Hf1 La2 Pt4 Sc2 Zr1 (C222), applied [100]–[001] shear of +4.5% | r²SCAN | mean distance to the nearest neighbour 2.820 Å | shortest distance from Pt to its first shell of neighbours 2.649 Å | longest distance from Pt to its first shell of neighbours 2.739 Å
zinc cadmium tin oxide (Zn2CdSnO4) (Imm2) | SevenNet-0 (machine-learned potential) (remark: without LO-TO splitting) | highest zone-center phonon frequency 521 cm⁻¹
NpSb (Fm-3m) | HSE12s | volume 30.0 Å³ per atom [observed: volume 30.58 Å³/atom (diffraction)]
Hg4 Se1 Te4 Zn1 (R3m) | r²SCAN | density 7.343 g/cm³ | mean distance to the nearest neighbour 2.737 Å | lattice constant a 4.532 Å | lattice constant c 55.56 Å | mean distance from the Hg site to its 4 nearest neighbours 2.796 Å